Calculations on Ag$_2$CdVTe$_4$ [I$\bar{4}$2m] (-0.5% uniaxial deformation along [001]) with GGA-PBEsol yield a magnetic moment of 0.12 μ_B/atom.

Calculations on Ta$_2$NbAsP$_2$ [Amm2] (uniaxial strain ∥ [001]: -3%, transverse dimensions constant) with rev-vdW-DF2 yield an average DOS within approximately ±0.2 eV of the Fermi level of 0.158 states/eV per atom, a strain energy of 13.07 meV/atom and a longitudinal stress in uniaxial tension (+) or compression (−) of -8.645 GPa.

Calculations on CdHg2Zn2Te5 [R3m] with r²SCAN yield a unit cell dimension a of 4.509 Å, a c of 55.52 Å, a mass per unit volume of 6.534 g cm⁻³ and a mean distance to the closest neighbouring atom of 2.728 Å.

Calculations on Ba$_2$PdSe [R$\bar{3}$m] with GGA-PBEsol (remark: without LO-TO splitting) yield a highest phonon wavenumber at q = 0 (without LO–TO splitting) of 120 1/cm.

Calculations on zinc-blende GaAs [F-43m] with PBEsol+D3(BJ) yield an average volume per atom of 22.4 Å3/atom. In experiments on GaAs (F-43m), the volume is 22.59 Å³/atom (diffraction).

Calculations on PrGaSe$_2$ [Pm] with GGA-PBEsol yield a magnetic moment of 0.50 μ_B/atom.

Calculations on manganese gallium nitride [P4/mmm] with MACE-MPA-0 (machine-learned potential) (remark: not the ground state) yield an average volume per atom of 11.0 Å3/atom. In the lab, Mn3GaN (Pm-3m) shows a volume of 11.85 Å³/atom (diffraction).

Calculations on BaMgAg$_2$ [R$\bar{3}$m] with r²SCAN yield an average DOS within approximately ±0.2 eV of the Fermi level of 0.518 states/eV per atom, an average v$_F$ of 6.298 10⁵ m/s, a direction-averaged Drude plasma frequency of 4.945 eV, an in-plane Drude plasma frequency of 5.562 eV, a c-axis Drude plasma frequency of 3.391 eV and a bulk resistivity × MFP, directional mean of 15.56 10⁻¹⁶ Ω m².

With evGW0@PBEsol, we obtain for BeHgMg$_2$S$_4$ [R3m] a theoretical bandgap energy of 2.35 eV.

Calculations on Cd$_4$BrCl$_7$ [Pm] with PET-OMAD-S+D3(BJ) (machine-learned potential) yield an E$_f$ of -1.16 eV/atom.

Calculations on Al6Pb5 [R-3c] with GGA-PBEsol yield an average volume per atom of 26.5 Å3/atom.

With GGA-PBEsol, we obtain for AgTlGeSe4 [I-4] a lowest q = 0 optical phonon frequency ν$_{opt}$ (minus sign if imaginary) of 45.27 1/cm.

With MS-B86bl, we obtain for Cu$_3$C [R$\bar{3}$c] (constrained to the Ni$_3$C lattice) an average DOS within approximately ±0.4 eV of the Fermi level of 0.486 states/eV per atom.

Calculations on Tl$_3$VSe$_4$ [I$\bar{4}$3m] (ε$_{biax}$ = +4.5% in the (111) plane) with TASK yield a theoretical lowest direct bandgap of 1.907 eV.

Calculations on zirconium tetrachloride [I$\bar{4}$2m] with LDA yield a lowest q = 0 optical phonon frequency ν$_{opt}$ (minus sign if imaginary) of 73.27 1/cm.

With GGA-PBEsol, we obtain for CuMn$_2$As$_2$O$_8$ [P$\bar{1}$] a lowest q = 0 optical phonon frequency ν$_{opt}$ (minus sign if imaginary) of 91.41 1/cm.